{"formula": "Co4Fe3Mn", "sg": "Im-3m", "xc": "derived from a Pourbaix diagram (r²SCAN, with tabulated energies of ions and oxides)", "max. ΔG_pbx per Co atom (pH 14, −0.2 to 0.2 V) [eV]": 0.896}